Formula & Space group & System & Method & Remark & Result & observed \\
\hline
In2AgSn(110) slab & P4/mmm, No. 123 & 9.4 Å thick film & DFT (PBE) & - & computed VBM–CBM gap 0.0 eV & - \\
MnPd2Li & Fm-3m & (110) surface, 8.5 Å film & DFT (PBEsol) & - & computed VBM–CBM gap 0.0 eV & - \\
InTe & P63/mmc & sheet, 1 layer & HSE06@PBE & - & E_vac − E_VBM 5.8 eV & - \\
MgPbSSe & R3m & (11-20) surface, 4.0 Å film & DFT (PBE) & - & E_vac − E_VBM 5.3 eV & - \\
ordered ZnS0.5Se0.5(010) slab & Cm, No. 8 & 7.8 Å thick film & DFT (PBEsol) & - & electron affinity χ 3.6 eV & - \\
orthorhombic GeS & Pnma, No. 62 & - & rev-vdW-DF2 & - & computed direct gap E_g,dir 1.146 eV & smallest direct gap = 1.59 eV (single crystal, 295 K, photoreflectance) \\
ordered CaBr0.5Cl1.5 & Pm, No. 6 & - & PET-OMat-S (machine-learned potential) & - & formation energy per atom -2.5 eV per atom & - \\
ordered Mg0.5Zn0.5Te(11-20) slab & P3m1, No. 156 & 8.8 Å thick film & DFT (LDA) & - & computed VBM–CBM gap 2.1 eV & - \\
CdSb-type ZnSb(010) slab & - & 11.5 Å thick film & DFT (PBEsol) & - & E_vac − E_VBM 4.4 eV & - \\
MoP & P3m1, No. 156 & - & DFT (PBEsol) & - & cell parameter a 3.210 Å; unit-cell parameter c 3.175 Å & - \\
LiC6(10-10) slab & P6/mmm, No. 191 & 11.2 Å thick film & rSCAN & - & density of electronic states g(E) within roughly 0.2 eV on either side of the Fermi level 0.262 states/eV per atom & - \\
MgCd2SeTe2(11-20) slab & P3m1, No. 156 & 8.9 Å thick film & revTPSS & - & electron affinity χ 3.6 eV & - \\
LaScAl2O6 & Imm2, No. 44 & - & MACE-MPA-0+D3(BJ) (machine-learned potential) & - & average volume per atom 10 Å³/atom & - \\
ordered ZnGeAs0.5P1.5 & C2, No. 5 & - & SCAN & doubtful: it includes the strain energy of another functional's geometry & formation energy per atom -0.2 eV per atom & - \\
Janus PtSSe & P3m1, No. 156 & Cl substituting for S, 1 out of 9 & PBE+D3(BJ) & - & cell parameter a 3.679 Å; unit-cell parameter c 4.797 Å; ⟨d⟩ from the doped site to its 3 NNs 2.587 Å; ΔV/V (per-atom volumes) 1.833 % & - \\
ordered Hf0.5Ti0.5N & C2/m, No. 12 & - & PET-MAD-S 1.6 (machine-learned potential) & - & average volume per atom 11 Å³/atom & - \\
Ti7PtSi8 & Pm, No. 6 & As substituting for Si (site 1 of 8), 1 out of 16 & DFT (PBEsol) & doubtful: it includes the strain energy of another functional's geometry & ΔE_sub 0.5 eV & - \\
TaMoN2 & P-6m2, No. 187 & - & DFT (PBE) & - & density of electronic states g(E) within roughly 0.4 eV on either side of the Fermi level 0.427 states/eV per atom & - \\
Si & Cmcm, No. 63 & - & DFT (r2SCAN) & - & computed VBM–CBM gap 0.6 eV & Si (Fd-3m): band gap = 1.11 eV (indirect) \\
CdI2-type MgCl2 & - & two-dimensional (2D) nanosheet, N = 3 layers & PBE+D3(BJ) & - & electron affinity χ 2.3 eV & - \\
In2Ga2AlP5 & Imm2 & (010) surface, 6.0 Å film & hybrid DFT (HSE06) & - & computed direct gap E_g,dir 1.331 eV & - \\
BaSe2(010) slab & C2/c, No. 15 & 4.8 Å thick film & DFT (r2SCAN) & - & electron affinity χ 3.8 eV & - \\
YNbO4(001) slab & P2/c, No. 13 & 5.3 Å thick film & DFT (LDA) & - & E_vac − E_VBM 7.4 eV & - \\
Sr2FeH6(111) slab & Fm-3m, No. 225 & 17.2 Å thick film & DFT (PBEsol) & doubtful & E_vac − E_VBM 2.4 eV & - \\
PtAs2 & P-3m1, No. 164 & - & PBE+D3(BJ) & - & density of electronic states g(E) within roughly 0.4 eV on either side of the Fermi level 0.430 states/eV per atom & - \\
YScGa4N6 & Cm, No. 8 & - & DFT (LDA) & doubtful: it includes the strain energy of another functional's geometry & formation energy per atom -1.2 eV per atom & - \\
AlB2(11-20) slab & P6/mmm, No. 191 & 9.0 Å thick film & rev-vdW-DF2 & - & density of electronic states g(E) within roughly 0.2 eV on either side of the Fermi level 0.175 states/eV per atom & - \\
Li6AsPO8 & Pm, No. 6 & - & DFT (PBEsol) & doubtful & average distance from As to its 4 nearest neighbors 1.714 Å & - \\
bcc Fe(110) slab & - & 6.0 Å thick film & BLYP & - & WF 4.1 eV & work function = 5.05 eV (bcc, single crystal, (110) face) \\
TaNbN & P31m, No. 157 & - & DFT (r2SCAN) & - & density of electronic states g(E) within roughly 0.4 eV on either side of the Fermi level 0.368 states/eV per atom & - \\
body-centered tetragonal Sn(110) slab & I4/mmm, No. 139 & 20.1 Å thick film & DFT (LDA) & - & density of electronic states g(E) within roughly 0.2 eV on either side of the Fermi level 0.561 states/eV per atom & - \\
Tl2BiAsCl8 & Immm, No. 71 & - & AM05 & - & average volume per atom 33 Å³/atom & - \\